Calculated properties

CuSbS2O8 (Pm)
functional: DFT (PBEsol)
volume per atom: 12.9 A^3/atom

GaAl2N3 (Cm), +1% uniaxial strain along [100]
functional: PET-MAD-S 1.6 (machine-learned potential)
E_strain: 1.075 meV atom⁻¹
σ (uniaxial, tension positive): 3.067 GPa

c-Si
functional: B3LYP
computed band-gap energy: 2.04 eV
measured: band gap 1.12 eV (diamond structure)

ordered MoS1.5Se0.5 (P21/m), +1.2% biaxial strain in the (001) plane
functional: HSE06@PBE
computed band-gap energy: 1.19 eV
measured: MoS1.5Se0.5 (alloy, P63/mmc): optical gap 1.79 eV (1 layer, photoluminescence)